Crystal  Symmetry  System  Method  Remark  Result  expt.
YSc2AlN4  C2/m  -  r2SCAN meta-GGA  -  electron effective mass m* 0.32 m_0  -
trigonal Mg$_4$ZnHgAs$_4$  P3m1, no. 156  -4.5% uniaxial strain along [0001]  HSE06 hybrid DFT  -  computed VBM–CBM gap 0.56 eV  -
rhombohedral Cd$_7$ZnSeTe$_7$  R3m, no. 160  -  DFT-LDA  doubtful: the gap is so narrow that the bands may be inverted  electron effective mass m* 0.04 m_0  -
tetragonal Ca$_5$Ga$_4$Ge  P4/mmm, no. 123  on the lattice of Ca5Ga4Sn  DFT (PBEsol)  -  density of states within about 0.2 eV of the Fermi energy 0.457 states/eV per atom  -
tetragonal Gd$_3$Si$_2$  P4/mbm, no. 127  -  HSE06 hybrid DFT  -  mean atomic volume 24.5 Å^3/atom  -
tetragonal Co$_5$Al$_4$Si  P4/mmm, no. 123  -  DFT-LDA  doubtful  E$_{form}$ -0.68 eV atom⁻¹  -
rhombohedral RbInS$_2$  R$\bar{3}$m, no. 166  -  DFT (PBEsol)  -  D$_{calc}$ 4.425 g/cm³; mean distance to the closest neighbouring atom 2.808 Å; lattice constant a 3.906 Å; unit cell dimension c 22.53 Å; ⟨d$_{NN}$⟩ (In site, 6-fold coordination) 2.659 Å  -
trigonal Co$_3$Pd$_2$Fe$_3$  P3m1, no. 156  -  PBEsol+DMFT  -  largest long-lived d-shell local moment in the paramagnetic state 2.194 Bohr magnetons; largest instantaneous d-electron local moment 2.588 Bohr magnetons  -
pyrochlore Gd$_2$Sn$_2$O$_7$  -  +1.8% shear strain between [110] and [001]  SevenNet-l3i5 (machine-learned potential)  -  energy relative to the unstrained structure 1.073 meV atom⁻¹; τ 1.420 GPa  -
tetragonal TiCo$_4$Ge$_3$  I4/mmm, no. 139  -2.4% biaxial strain in the (001) plane  r2SCAN meta-GGA  -  net spin moment 0.48 μB/atom  -
L12 FePd$_3$  Pm$\bar{3}$m, no. 221  -  r2SCAN meta-GGA  -  mean atomic volume 14.4 Å^3/atom  -
Pt5Ru  Cmmm  -  r2SCAN meta-GGA  -  E$_{form}$ 0.02 eV atom⁻¹  -
rhombohedral TlGaF$_6$  R$\bar{3}$, no. 148  +1.5% biaxial strain in the (0001) plane  GLLB-SC  -  electron effective mass m* 0.66 m_0  -
trigonal In$_2$Al$_4$P$_3$Sb$_3$  P3m1, no. 156  -2% biaxial strain in the (0001) plane  r2SCAN meta-GGA  -  (0001) out-of-plane strain 1.062 %  -
PbSb2O6  P-31m  at 7.5 GPa  HSE06@PBE  -  computed VBM–CBM gap 2.86 eV  PbSb2O6 (P-31m): optical gap 3.54 eV (taking the edge as indirect, at an unstated temperature, by diffuse reflectance, on a powder)
Zn4C  Pm-3m  -  vdW-DF2  -  density of states within about 0.2 eV of the Fermi energy 0.404 states/eV per atom; C$_{11}$ 18.58 GPa; C$_{12}$ 56.60 GPa; C$_{44}$ 13.03 GPa  -